DFT results

Within DFT-r2SCAN, Sr2RuTcO6 (P21/c, #14) is found to have a mean atomic volume of 12 Å^3/atom.
Within DFT-PBE, Y2Ta7Ir3B8 (Pmmm, #47) is found to have a mean atomic volume of 13 Å^3/atom.
Within DFT-PBE, CrNi6Sb (Fm-3m, #225) is found to have a mean atomic volume of 12 Å^3/atom.
Within DFT-r2SCAN, Li2Ag5F12 (Pnnn, #48) is found to have a mean atomic volume of 14 Å^3/atom.
Within DFT-PBE, Rb2SiAs2 (Ibam, #72) is found to have a mean atomic volume of 33 Å^3/atom.
RaMn2ThO6 (P4/mmm, #123) was studied in r2SCAN+U, where its mean atomic volume equals 13 Å^3/atom.
Within DFT-r2SCAN, NaPd3O6 (C2/m, #12) is found to have a mean atomic volume of 14 Å^3/atom.
Within r2SCAN+D4, Bi2IBr (C2/m, #12) is found to have a mean atomic volume of 39 Å^3/atom.
Within DFT-r2SCAN, LiTi2Se3 (R-3m, #166) is found to have a mean atomic volume of 19 Å^3/atom.
CsNiWBr6 (F-43m, #216) was studied in r2SCAN+rVV10, where its mean atomic volume equals 31 Å^3/atom.
Co2IrH5 (P1, #1) was studied in DFT-r2SCAN, where its mean atomic volume equals 8 Å^3/atom.
CeTi4Ru5 (P4/m, #83) was studied in DFT-r2SCAN, where its mean atomic volume equals 16 Å^3/atom.
Within DFT-r2SCAN, ScRe2O6 (P21/c, #14) is found to have a mean atomic volume of 11 Å^3/atom.
CsLi2Ba2CaF9 (P63/mmc, #194) was studied in DFT-r2SCAN, where its mean atomic volume equals 15 Å^3/atom.
TmCr(BO3)2 (R-3, #148) was studied in DFT-PBE, where its mean atomic volume equals 10 Å^3/atom.
LaZn3 (Cmcm, #63) was studied in DFT-PBE, where its mean atomic volume equals 21 Å^3/atom.
EuP2N4 (I-4) was studied in DFT-PBE, where its mean atomic volume equals 13 Å^3/atom.
Ti2O3(SO4) (Pna21, #33) was studied in DFT-HSE06, where its mean atomic volume equals 16 Å^3/atom.
Within DFT-r2SCAN, CuFeF6 (R-3) is found to have a mean atomic volume of 12 Å^3/atom.
Fe2HfBr10 (P-1, #2) was studied in r2SCAN+rVV10, where its mean atomic volume equals 29 Å^3/atom.
Experiment gives Li2SrGeS4 (I-42m) a volume of 20.73 Å³/atom (293 K, diffraction). Within DFT-PBE, Li2SrGeS4 (I-42m, #121) is found to have a mean atomic volume of 21 Å^3/atom.
Y2Mn3Fe (R-3m, #166) was studied in DFT-r2SCAN, where its mean atomic volume equals 19 Å^3/atom.
BaSb3 (C2/m, #12) was studied in DFT-r2SCAN, where its mean atomic volume equals 36 Å^3/atom.
Within DFT-r2SCAN, K3AlNb2O8 (P-3m1, #164) is found to have a mean atomic volume of 15 Å^3/atom.
W2C (P-31m) was studied in DFT-r2SCAN, where its mean atomic volume equals 12 Å^3/atom.
Within DFT-r2SCAN, CsAu2As (Cmcm) is found to have a mean atomic volume of 33 Å^3/atom.
Within DFT-r2SCAN, MnCo4P (P3m1, #156) is found to have a mean atomic volume of 11 Å^3/atom.
Within DFT-r2SCAN, CeReC2 (Pnma, #62) is found to have a mean atomic volume of 13 Å^3/atom.
Experimentally, Bi3O4Cl (C2/c) has a volume of 18.66 Å³/atom (293 K, diffraction). Within DFT-PBE, Bi3O4Cl (P4/mmm, #123) is found to have a mean atomic volume of 18 Å^3/atom.
In the lab, BaTeO3 (P21/m) shows a volume of 18.76 Å³/atom (diffraction). BaTeO3 (barium tellurite) (P21/m, #11) was studied in HSEsol, where its mean atomic volume equals 18 Å^3/atom.
LiV3O6 (R-3) was studied in DFT-r2SCAN, where its mean atomic volume equals 9 Å^3/atom.
Within r2SCAN+rVV10, U2NiSb4 (P-4m2) is found to have a mean atomic volume of 25 Å^3/atom.